When YGaN₂ (No. 115) is calculated with DFT-PBEsol, the bulk elastic modulus is 137 GPa.
When TaWCoRu₅ (No. 71) is calculated with DFT-PBEsol, the heat of formation is -0.1 eV/atom.
We ran DFT-r2SCAN on Re₅Ga (No. 65) (remark: doubtful: it includes the strain energy of another functional's geometry) and found that its heat of formation is 0.2 eV/atom.
We ran PET-MAD-S 1.6 (machine-learned potential) on Au₄Se₄Br₃Cl (No. 1) and found that its cell volume per atom is 29 Å³ per atom.
We ran DFT-HSE06 on KLi₂F₃ (No. 71) (-0.8% biaxial strain in the (010) plane) (remark: without LO-TO splitting) and found that its ω_max(Γ) is 486 cm-1.
As measured, BaMn2Sb2 (I4/mmm) has an ordered moment of 3.83 μB (for Mn, at 6 K, by neutron diffraction, on a single crystal). We ran MS-B86bl on BaMn₂Sb₂ (No. 139) (+2% uniaxial strain along [100]) (remark: not the ground state) and found that its average DOS within approximately ±0.2 eV of the Fermi level is 0.727 states/eV per atom, its spin polarization around the Fermi energy is -35.93 % and its maximum site-projected spin moment is 3.764 Bohr magnetons.
When KNa₂PO₃S (No. 8) is calculated with GAM, the one-third of the trace of the high-frequency dielectric tensor is 2.675 and the zero-frequency electronic refractive index (directional average) is 1.635.
When AgCu (No. 38) is calculated with r2SCAN+SOC, the calculated band-gap energy is 0.0 eV.
When Sr₂GaO₄ (No. 139) is calculated with SevenNet-0 (machine-learned potential), the bulk elastic modulus is 110 GPa.
We ran DFT-HSE06 on SrLaAg₂Sn₂ (No. 164) and found that its average DOS within approximately ±0.2 eV of the Fermi level is 0.425 states/eV per atom, its G_Hill is 29.63 GPa, its E_Hill is 73.64 GPa, its elastic stiffness c11 is 112.3 GPa, its elastic stiffness c12 is 27.47 GPa and its elastic stiffness c13 is 30.90 GPa.
When NiRhAl₂ (No. 119) is calculated with DFT-r2SCAN, the average DOS within approximately ±0.2 eV of the Fermi level is 0.466 states/eV per atom and the average electron speed at the Fermi level is 4.857 10⁵ m/s.
When Ga₂TeSe (No. 187) (-2.4% uniaxial strain along [11-20]) is calculated with r2SCAN+D3(BJ), the cell volume per atom is 27 Å³ per atom.
When TiRhPdCu (No. 47) is calculated with DFT-PBEsol, the average DOS within approximately ±0.2 eV of the Fermi level is 0.243 states/eV per atom, the average electron speed at the Fermi level is 3.428 10⁵ m/s, the G_Hill is 95.74 GPa, the E_Hill is 249.4 GPa, the orientationally averaged unscreened plasma frequency is 2.706 eV and the ⟨ρλ⟩ (orientational average) is 33.63 10⁻¹⁶ Ω m².
We ran DFT-PBEsol on SrYAgSSe₂ (No. 63) and found that its min. optical phonon freq. at Γ (imag. as negative) is 55.00 cm-1, its one-third of the trace of the high-frequency dielectric tensor is 7.621, its orientation-averaged phonon thermal conductivity at 300 K is 1.806 W m⁻¹ K⁻¹, its mean κ_lat of the monoisotopic crystal at T = 300 K is 1.817 W m⁻¹ K⁻¹ and its zero-frequency electronic refractive index (directional average) is 2.761.
When Na₃Li₂InO₄ (No. 5) is calculated with MACE-MPA-0 (machine-learned potential), the cell volume per atom is 15 Å³ per atom.
When MgHfIrAl (F-43m) is calculated with RPA@r2SCAN, the heat of formation is -0.7 eV/atom.
We ran DFT-PBEsol on half-Heusler ZrPtSn (-1.5% uniaxial strain along [001]) (remark: without LO-TO splitting) and found that its ω_max(Γ) is 201 cm-1.
We ran DFT-HSE06 on HfNbPtSe₆ (No. 156) and found that its average DOS within approximately ±0.2 eV of the Fermi level is 0.214 states/eV per atom.
When Ca₆SnO₈ (No. 225) is calculated with LDA+U, the electron effective mass is 0.40 m₀.
We ran PET-MAD-S 1.6 (machine-learned potential) on Mg₆GaAl (No. 123) and found that its bulk elastic modulus is 44 GPa.
We ran DFT-PBEsol on BaSrGe₂O₆ (No. 225) and found that its heat of formation is -2.3 eV/atom.
We ran DFT-PBEsol on In₂Al₃PAs₄ (No. 119) (+2.4% shear strain between [001] and [100]) (remark: doubtful) and found that its one-third of the trace of the high-frequency dielectric tensor is 10.95 and its zero-frequency electronic refractive index (directional average) is 3.309.
When Sc₃Li₂Zn (No. 123) is calculated with DFT-r2SCAN, the min. optical phonon freq. at Γ (imag. as negative) is 89.48 cm-1.
When W₂AlGaS₈ (No. 8) (+2.25% shear strain between [010] and [100]) is calculated with DFT-PBEsol (remark: without LO-TO splitting), the ω_max(Γ) is 436 cm-1.
We ran MACE-MPA-0 (machine-learned potential) on TiWPtCu (No. 47) (remark: doubtful: it relaxed to a cell whose proportions differ from the given one's by over 8%) and found that its cell volume per atom is 15 Å³ per atom.
When HfInN₂ (No. 123) is calculated with RPA@r2SCAN, the mixing enthalpy with respect to Fm3̄m HfN and Fm3̄m InN is 193.8 meV/atom.
When GaAl₃N₃As (No. 156) is calculated with DFT-r2SCAN, the min. optical phonon freq. at Γ (imag. as negative) is 76.14 cm-1.
When aluminium antimonate (No. 152) (on the lattice of AlAsO4) is calculated with HSE06+BSE, the binding energy of the lowest zero-momentum exciton is 1.147 eV, the lowest bright exciton energy is 3.665 eV and the n_BSE(589 nm) is 1.828.
We ran DFT-r2SCAN on WC-type tantalum(III) nitride (+1.5% biaxial strain in the (10-10) plane, other dimensions held) and found that its min. optical phonon freq. at Γ (imag. as negative) is 492.6 cm-1.
We ran DFT-PBEsol on TiGaB (No. 187) (+1% biaxial strain in the (0001) plane) and found that its average DOS within approximately ±0.2 eV of the Fermi level is 0.169 states/eV per atom, its average electron speed at the Fermi level is 3.274 10⁵ m/s, its strain energy E_s is 3.219 meV/atom and its mean in-plane stress σ_∥ (positive = tensile) is 4.201 GPa.
When NbCo2Zn (Fm-3m) (-1.2% biaxial strain in the (001) plane) is calculated with DFT-r2SCAN (remark: without LO-TO splitting), the ω_max(Γ) is 239 cm-1.
When Cs₃RbAu₂HCl (No. 6) is calculated with DFT-HSE06, the cell volume per atom is 44 Å³ per atom.